calcium chromium hafnium oxide CaCr2HfO6 (R3, no. 146), neutral oxygen vacancy (4-fold site), 40 atoms per supercell; DFT-HSE06; theoretical maximum bandgap in the neighbourhood of the Fermi energy: 2.865 eV; theoretical gap between the highest occupied and lowest unoccupied levels: 2.865 eV; net magnetic moment of the simulation cell (spin only): 0.000 Bohr magnetons; largest local spin magnetic moment μ_spin: 2.929 Bohr magnetons
Mg4SnSiO8 (C2/m, no. 12), neutral silicon on the magnesium site (4-fold site), 28 atoms per supercell; DFT-HSE06; theoretical maximum bandgap in the neighbourhood of the Fermi energy: 2.314 eV; theoretical gap between the highest occupied and lowest unoccupied levels: 1.765 eV
ScAlO3 perovskite, bromine incorporated on the oxygen sublattice (site 1 of 2), 1 out of 24; DFT-r2SCAN (remark: doubtful: the cell, or its vacuum, may be too small for this result); theoretical maximum bandgap in the neighbourhood of the Fermi energy: 3.988 eV; theoretical gap between the highest occupied and lowest unoccupied levels: 0.700 eV
strontium scandium ruthenium oxide Sr2ScRuO6 (R-3, no. 148); M08-SO (remark: not the ground state); theoretical maximum bandgap in the neighbourhood of the Fermi energy: 5.832 eV; theoretical gap between the highest occupied and lowest unoccupied levels: 5.832 eV; largest local spin magnetic moment μ_spin: 2.440 Bohr magnetons [experimental value: Sr2ScRuO6 (P21/c): ordered moment = 1.97 μB (for Ru, 3 K, neutron powder diffraction)]
CdRhF6 (R-3), neutral O interstitial, 32-atom cell; DFT-HSE06 (remark: doubtful); theoretical maximum bandgap in the neighbourhood of the Fermi energy: 2.204 eV
gallium aluminum sulfide GaAlS3 (P1, no. 1), neutral aluminum interstitial, 30 atoms per supercell; DFT-r2SCAN; theoretical maximum bandgap in the neighbourhood of the Fermi energy: 0.806 eV; theoretical gap between the highest occupied and lowest unoccupied levels: 0.000 eV
MgSiPAs (I212121, no. 24), selenium incorporated on the arsenic sublattice, 1 out of 10; DFT-HSE06; theoretical maximum bandgap in the neighbourhood of the Fermi energy: 1.892 eV; theoretical gap between the highest occupied and lowest unoccupied levels: 0.000 eV
stannite-type Cu2ZnGeS4; EV93; theoretical maximum bandgap in the neighbourhood of the Fermi energy: 0.838 eV; theoretical gap between the highest occupied and lowest unoccupied levels: 0.838 eV [experimental value: band gap = 2.25 eV (stannite, 300 K, direct)]